Q: What does HSEsol give for Pb₄V₂O₄(Se₂O₅)(SeO₃)₄ (No. 43)?
A: The calculated smallest direct gap is 3.69 eV.

Q: What does r²SCAN0 give for Pb₇O₄(BO₃)Br₃ (No. 15)?
A: The calculated smallest direct gap is 3.90 eV.

In the lab, MnF2 (P42/mnm) shows a band gap of 9.0 eV (rutile).
Q: What does SCAN give for rutile-type MnF₂?
A: The calculated smallest direct gap is 2.92 eV.

Measurements on Cs3Bi2Br9 (P-3m1) find an optical gap of 2.66 eV (powder, diffuse reflectance).
Q: What does QSGW give for Cs₃Bi₂Br₉ perovskite (structure relaxed with r2SCAN+rVV10)?
A: The calculated smallest direct gap is 4.74 eV.